DFT (r2SCAN) run on GaAl3P2Sb2 in Cm, Ge substituting for P (next to 2 Al and 2 Ga), 1 in 12 finished: lattice constant a = 13.65 Å, lattice constant b = 4.074 Å, lattice constant c = 7.190 Å, mean distance from the doped site to its 4 nearest neighbours = 2.436 Å, change in volume per atom = 0.456 %
DFT (r2SCAN) run on tetragonal Pd4NiIn5 in #123 finished: lattice constant a = 3.215 Å, lattice constant c = 16.44 Å, density = 10.35 g/cm³, mean distance to the nearest neighbour = 2.795 Å, shortest distance between two atoms = 2.725 Å
DFT (PBEsol) run on La3Al2I2 in P-1, Si substituting for Al (3-fold site), 1 in 8 finished: lattice constant a = 4.256 Å, lattice constant b = 9.995 Å, lattice constant c = 11.06 Å, mean distance from the doped site to its 3 nearest neighbours = 2.518 Å, change in volume per atom = -0.567 %
r2SCAN+D3(BJ) run on monoclinic Ta2CrS5Se in #8, Se-site P (P_Se), 1/4 substitution finished: lattice constant a = 5.721 Å, lattice constant b = 9.894 Å, lattice constant c = 6.416 Å, mean distance from the doped site to its 3 nearest neighbours = 2.448 Å, change in volume per atom = -0.540 %
DFT (r2SCAN) run on orthorhombic dicalcium cuprate in #71, Cu-site Te (Te_Cu), 1/5 substitution finished: lattice constant a = 3.277 Å, lattice constant b = 3.846 Å, lattice constant c = 12.26 Å, mean distance from the doped site to its 4 nearest neighbours = 2.100 Å, change in volume per atom = 3.951 %
hybrid DFT (HSE06) run on Au3VSe4 in P-43m finished: lattice constant a = 6.055 Å, density = 7.165 g/cm³, mean distance to the nearest neighbour = 2.450 Å, mean distance from Au to its 4 nearest neighbours = 2.553 Å
r2SCAN+rVV10 run on monoclinic HfZrPtSe6 in #8 finished: lattice constant a = 14.15 Å, lattice constant b = 3.746 Å, lattice constant c = 8.568 Å, β of the conventional cell = 107.0 °
r2SCAN+D3(BJ) run on Nb2MoVS8 in Imm2, Bi substituting for S (site 1 of 4), 1 in 16 finished: lattice constant a = 3.254 Å, lattice constant b = 24.72 Å, lattice constant c = 5.649 Å, mean distance from the doped site to its 3 nearest neighbours = 2.971 Å, change in volume per atom = 2.049 %
DFT (PBEsol) run on MgLaCu2, (10-10) slab, thickness ≈ 8 Å finished: lattice constant a = 4.571 Å, lattice constant b = 8.822 Å, mean distance to the nearest neighbour = 2.612 Å, height between the outermost atoms = 6.268 Å
DFT (r2SCAN) run on tetragonal HfGaAl in #129 finished: lattice constant a = 3.863 Å, lattice constant c = 6.962 Å, density = 8.796 g/cm³, mean distance to the nearest neighbour = 2.701 Å, shortest distance between two atoms = 2.697 Å
DFT (PBEsol) run on cubic ScAgCuIn in #216 finished: lattice constant a = 6.513 Å
DFT (r2SCAN) run on Bi2S3 in P-1 finished: lattice constant a = 4.052 Å, lattice constant b = 8.969 Å, lattice constant c = 11.30 Å
DFT (PBEsol) run on double perovskite Ca2FeOsO6, Os-site Ta (Ta_Os), 1/4 substitution (remark: doubtful) finished: lattice constant a = 5.342 Å, lattice constant b = 5.520 Å, lattice constant c = 9.306 Å, mean distance from the doped site to its 6 nearest neighbours = 1.976 Å, change in volume per atom = 0.955 %
DFT (r2SCAN) run on cubic Li2RhGa in #216 finished: lattice constant a = 5.940 Å, density = 5.912 g/cm³, mean distance to the nearest neighbour = 2.572 Å, mean distance from Ga to its 8 nearest neighbours = 2.572 Å [lab value: a = 6.032 Å (diffraction)]
r2SCAN+rVV10 run on monoclinic Ge2SbSe3 in #11 finished: lattice constant a = 7.899 Å, lattice constant b = 3.707 Å, lattice constant c = 10.62 Å, density = 5.384 g/cm³, mean distance to the nearest neighbour = 2.534 Å, β of the conventional cell = 90.05 °
DFT (r2SCAN) run on orthorhombic MnPd11 in #71, Pd-site Ag (Ag_Pd) (site 2 of 5), 1/33 substitution (remark: not the ground state) finished: lattice constant a = 3.909 Å, lattice constant b = 7.834 Å, lattice constant c = 11.75 Å, mean distance from the doped site to its 12 nearest neighbours = 2.778 Å, change in volume per atom = 0.372 %
DFT (r2SCAN) run on Y2Pd9Te in P4/mmm finished: lattice constant a = 4.082 Å, lattice constant c = 12.23 Å
DFT (r2SCAN) run on cubic Ta3W5 in #229, Ta-site Zr (Zr_Ta), 1/12 substitution finished: lattice constant a = 6.432 Å, mean distance from the doped site to its 8 nearest neighbours = 2.813 Å, change in volume per atom = 0.593 %
rVV10 run on monoclinic PVS4 in #12 finished: lattice constant a = 11.36 Å, lattice constant b = 6.858 Å, lattice constant c = 6.257 Å, density = 2.865 g/cm³, mean distance to the nearest neighbour = 2.138 Å, β of the conventional cell = 91.15 °
DFT (r2SCAN) run on hexagonal zirconium monotelluride in #187, Zr-site Sc (Sc_Zr), 1/18 substitution finished: lattice constant a = 3.809 Å, lattice constant c = 3.868 Å, mean distance from the doped site to its 6 nearest neighbours = 2.922 Å, change in volume per atom = 0.183 %
DFT (PBEsol) run on alpha-B in R-3m, Be substituting for B (6-fold site), 2.08% Be finished: lattice constant a = 4.868 Å, lattice constant c = 12.60 Å, mean distance from the doped site to its 6 nearest neighbours = 1.844 Å, change in volume per atom = 0.807 %
DFT (r2SCAN) run on monoclinic FeAg2CuO4 in #10 (remark: doubtful) finished: lattice constant a = 5.401 Å, lattice constant b = 2.876 Å, lattice constant c = 6.452 Å
DFT (r2SCAN) run on hexagonal InGaO3 in #194, In-site Bi (Bi_In), 1/6 substitution finished: lattice constant a = 3.365 Å, lattice constant c = 12.09 Å, mean distance from the doped site to its 6 nearest neighbours = 2.362 Å, change in volume per atom = 2.304 %
DFT (r2SCAN) run on cubic PdCu4Sb in #216 finished: lattice constant a = 6.917 Å